Computed values

Compound  Space group  Case  Functional  Remark  Result  experiment
cubic CH4  No. 217  under 1 GPa pressure  rVV10  without LO-TO splitting  highest phonon wavenumber at q = 0 (without LO–TO splitting) 3081 cm⁻¹  -
In2O3  C2/m  +3% uniaxial strain along [100], other dimensions held  HSE06  -  theoretical E_gap 1.9 eV  unstrained In2O3 (Ia-3): optical gap 3.7 eV (roughly, the onset of strong absorption, above a weak onset, at an unstated temperature)
orthorhombic TiPd  No. 51  lattice parameters set to TiAg values  rMS-RPBEl  -  theoretical E_gap 0.0 eV  -
ZrMo2O8  C2/c  -2.25% uniaxial strain along [001], other dimensions held  r2SCAN  -  mean distance to the closest neighbouring atom 1.825 Å; min. Zr–1NN distance 2.134 Å; maximum first-shell bond length around zirconium 2.260 Å  -
cubic Zn3NF3  No. 221  -  HSE06  -  theoretical direct gap E_g,dir 4.304 eV  -
tetragonal BaMnSn  No. 129  -  PBEsol  -  shear sound speed (polycrystalline) 1.871 km s⁻¹; Debye characteristic temperature from elastic data 201.3 K  -
orthorhombic Cu2GeS2Se  No. 44  ε_biax = +0.5% in the (001) plane  LDA  -  electronic DOS in a window of about ±0.2 eV centered on the Fermi energy 0.055 states/eV per atom; E_strain 0.295 meV/atom; ⟨σ_∥⟩ (tension positive) 0.483 GPa  -
tetragonal Ba2HgTe2F2  No. 115  -  SevenNet-0 (machine-learned potential)  -  arithmetic mean of the Voigt and Reuss shear moduli 11.95 GPa; Young's modulus (Voigt–Reuss–Hill average) 31.90 GPa; C11 51.41 GPa; C12 24.37 GPa; C13 25.51 GPa; C33 38.78 GPa  -
hexagonal Pd2Si  No. 189  -  HSE06  -  wavenumber of the lowest-lying optical phonon at the Brillouin zone centre (negative if imaginary) 41.99 cm⁻¹  -
tetragonal Au2CuSbSe4  No. 121  under 2 GPa pressure  AM05  -  electronic DOS in a window of about ±0.2 eV centered on the Fermi energy 0.448 states/eV per atom  -
GaScIn2N4  Cm  -  PBEsol  -  mean atomic volume 11 Å³ per atom  -
tetragonal Al4PAs2Sb  No. 111  uniaxial strain ε = +2.4% along [110]  LDA  -  theoretical direct gap E_g,dir 0.469 eV  -
tetragonal Hf2Zr3Zn  No. 123  -  rSCAN  doubtful: it includes the strain energy of another functional's geometry  formation energy -0.1 eV per atom  -
rhombohedral KRhSe2  No. 160  ε_biax = +1.5% in the (0001) plane  rev-vdW-DF2  -  theoretical direct gap E_g,dir 0.791 eV  -
tetragonal Ba2MnZn2As2O2  No. 139  ε_biax = -0.5% in the (001) plane  PBEsol  -  electronic DOS in a window of about ±0.2 eV centered on the Fermi energy 0.365 states/eV per atom; spin polarization P close to the Fermi level -77.16 %; highest spin moment of any atom 3.748 μB; E_strain 0.209 meV/atom; ⟨σ_∥⟩ (tension positive) -0.389 GPa  -
triclinic Na2CdZn3AlGaS8  No. 1  lattice parameters set to Ag2CdZn3AlGaS8 values  HSE06  -  theoretical E_gap 3.8 eV  -
tetragonal ordered AlP0.8As0.2  No. 119  under 1 GPa pressure  GFN1-xTB (tight binding)  -  mean atomic volume 21 Å³ per atom  -
L12 Cu3Al  No. 221  -  r2SCAN  -  electron-phonon interaction constant lambda 0.280; electronic mean free path ℓ at room temperature 18.68 nm  -
Ba3SrSbBr5  Imm2  -  r2SCAN  -  formation energy -2.3 eV per atom  -
tetragonal AuAgCu2  No. 123  -  PBEsol  -  electronic DOS in a window of about ±0.2 eV centered on the Fermi energy 0.263 states/eV per atom; Fermi-surface average of v_F 8.702 10⁵ m/s; arithmetic mean of the Voigt and Reuss shear moduli 41.97 GPa; Young's modulus (Voigt–Reuss–Hill average) 115.5 GPa; C11 204.9 GPa; C12 120.3 GPa  -
orthorhombic CsRb3TeHI  No. 44  +1.5% shear deformation between [100] and [010]  r2SCAN  without LO-TO splitting  highest phonon wavenumber at q = 0 (without LO–TO splitting) 712 cm⁻¹  -
monoclinic SnMoS4  No. 8  ε_biax = +3% in the (100) plane  rVV10  -  electronic DOS in a window of about ±0.2 eV centered on the Fermi energy 0.362 states/eV per atom; E_strain 12.28 meV/atom; ⟨σ_∥⟩ (tension positive) 2.893 GPa  -
tetragonal ordered Ge0.25Si0.75C  No. 115  uniaxial strain ε = -3% along [001]  HISS  -  theoretical direct gap E_g,dir 2.592 eV  -
Sr2NF  R-3m  -  DD-r2SCANH  -  theoretical direct gap E_g,dir 3.489 eV  -